Simulation summary

Formula & Space group & Case & Theory & Remark & Result & expt. \\
\hline
alpha-CTa$_2$ & - & applied [1$\bar{1}$00]–[0001] shear of +1.12% & MS2 & doubtful & average Fermi velocity 4.301 10⁵ m/s & - \\
C$_{34}$H$_{20}$F$_4$O$_2$ & P$\bar{1}$, #2 & pressure: 3 GPa & r2SCAN+D3(BJ) & - & lattice parameter a 5.833 Å; b 8.788 Å; cell length c 11.15 Å; mass density 1.748 g cm⁻³; ⟨d$_{NN}$⟩ 1.173 Å; shortest C–X distance (X in the first shell) 1.075 Å & C34H20F4O2 (P-1): a = 6.081, b = 9.267 Å (single crystal, 93.1 K, single-crystal X-ray diffraction, on the paper's own axes) \\
C26H17F2NO4 & P-1 & - & HSE06+D3(BJ) & doubtful & electron effective mass m* 6.02 m₀ & - \\
BMnO$_3$ & R$\bar{3}$c, #167 & - & PBEsol+DMFT & - & long-time d-shell moment in the paramagnet (maximum over sites) 3.898 μB; maximum short-time (τ = 0) d-shell moment 3.973 μB & - \\